Calculated properties

HfNi2Ge2 in I4/mmm | GGA-PBEsol | lowest optical phonon frequency at Γ (imaginary shown as negative) 102.2 1/cm | basal-plane ρe-ph at 300 K 24.46 μΩ-cm | 300 K lattice-scattering resistivity along c 13.19 μΩ-cm | λep 0.391 | electronic MFP λe (T = 300 K) 6.112 nm
magnesium cyanamide (MgCN2) in R-3m, +2% biaxial strain parallel to (0001) | GGA-PBEsol | εs 8.7
OsTl2 in I4/mmm | PET-OMAD-S (machine-learned potential) | mean atomic volume 21.0 Å³/atom
fct PtCo, under uniaxial strain of +1.2% in the [110] direction | r²SCAN | density of electronic states g(E) within roughly 0.2 eV on either side of the Fermi level 0.769 states/eV per atom | mean carrier speed at the Fermi energy 4.530 10⁵ m/s | degree of spin polarisation around EF -62.29 % | largest local spin magnetic moment μ_spin 2.170 Bohr magnetons | energy relative to the unstrained structure 0.876 meV atom⁻¹ | σ_uniaxial (tensile > 0) 1.529 GPa; vs experiment: PtCo (P4/mmm): ordered moment 1.7 μB (for Co, on a powder)
Al4N3P in Cm | PET-MAD-S 1.6+D3(BJ) (machine-learned potential) | heat of formation -1.20 eV per atom
ordered Ge0.625Sn0.375 in R3m | N12 | mean atomic volume 27.4 Å³/atom
Ag2SiSn in P4/mmm, on the lattice of Ag2GaSn | DFT-LDA | density of electronic states g(E) within roughly 0.2 eV on either side of the Fermi level 0.354 states/eV per atom
Mg3Mn3Se4Te2 in P3m1 | CHGNet 0.3.0+D3(BJ) (machine-learned potential) (remark: not the ground state; without LO-TO splitting) | highest phonon wavenumber at q = 0 (without LO–TO splitting) 245 1/cm
LuFrTe2 in P6_3/mmc | r²SCAN+D3(BJ) | mean atomic volume 38.4 Å³/atom
TaTiSi in P4/nmm | HSE | mean atomic volume 16.4 Å³/atom
WTi3 in Pm-3n | TM | computed electronic band gap 0.00 eV
ordered LaP0.5Sb0.5 in P4/mmm | r²SCAN | heat of formation -1.59 eV per atom
InRu3Zr2 in P4/mmm | PET-MAD-S 1.6 (machine-learned potential) | bulk modulus B 152 GPa
Ti3Zr2HfN6 in C2/m | rev-vdW-DF2 | density of electronic states g(E) within roughly 0.4 eV on either side of the Fermi level 0.395 states/eV per atom
Al2BP2As in P3m1, +0.5% biaxial strain in the (0001) plane | r²SCAN | energy relative to the unstrained structure 0.571 meV atom⁻¹ | direction-averaged in-plane stress σip (positive for tension) 1.028 GPa
TaAg3 in P-6m2 | RPA@r²SCAN | heat of formation 0.19 eV per atom
Pt3SeS3Te2 in P3m1, +1.2% biaxial strain parallel to (0001) | MS-PBEl | density of electronic states g(E) within roughly 0.2 eV on either side of the Fermi level 0.371 states/eV per atom
NiLaCa2Sr in P4/mmm | SevenNet-l3i5 (machine-learned potential) | C44 9.28 GPa | Poisson's ratio from the Hill-averaged bulk and shear moduli 0.351 | longitudinal wave velocity of the polycrystalline aggregate 3.603 km s⁻¹ | shear sound speed (polycrystalline) 1.728 km s⁻¹ | elastic Debye temperature θD 174.4 K
PN2Cl5 in P1 | PET-MAD-S 1.6+D3(BJ) (machine-learned potential) | Hill shear modulus 2.89 GPa | aggregate Young's modulus Y (VRH) 7.46 GPa | Poisson's ratio from the Hill-averaged bulk and shear moduli 0.292
AuRbSeTe2 in C2/c | r²SCAN | directional harmonic mean hole mass ⟨1/mh*⟩⁻¹ 0.631 m0
RuRbKS2Cl4 in I-4m2 | DFT-LDA | conduction-band effective mass 1.03 m0
PbSnSSe in P2/m, -0.8% biaxial strain in the (010) plane | GGA-PBEsol | mean atomic volume 25.7 Å³/atom
cubic double perovskite strontium aluminum niobate, under uniaxial strain of +0.8% in the [110] direction | GGA-PBEsol | εs 28.9; vs experiment: unstrained Sr2AlNbO6 (Fm-3m): static permittivity 31 (ceramic, microwave frequency)
Al5C3N in P6_3mc, +1% biaxial strain parallel to (0001) | DFT-LDA | energy relative to the unstrained structure 2.866 meV atom⁻¹ | direction-averaged in-plane stress σip (positive for tension) 4.348 GPa
Sc2SSe2 in R-3m | r²SCAN | computed electronic band gap 1.47 eV
CaPbO3 in C2/m | r²SCAN | mean Ca-site bond distance (CN = 6) 2.402 Å
Al2ZnAgLa in I-4m2 | BLYP | density of electronic states g(E) within roughly 0.2 eV on either side of the Fermi level 0.456 states/eV per atom
Ni4Se3O in I-42m | AM05 | computed electronic band gap 0.00 eV
HgCs4P2 in R-3m | PET-OMAD-S (machine-learned potential) (remark: without LO-TO splitting) | highest phonon wavenumber at q = 0 (without LO–TO splitting) 322 1/cm
AgMg2Sb in Fm-3m | PET-MAD-S 1.6 (machine-learned potential) | heat of formation -0.13 eV per atom
ordered In0.6Al0.4P0.6As0.4 in Imm2, -2% biaxial strain parallel to (001) | PET-MAD-S 1.6 (machine-learned potential) | energy relative to the unstrained structure 6.042 meV atom⁻¹ | direction-averaged in-plane stress σip (positive for tension) -2.014 GPa
Li2NaN9 in C2/m | GGA-PBEsol | εs 8.9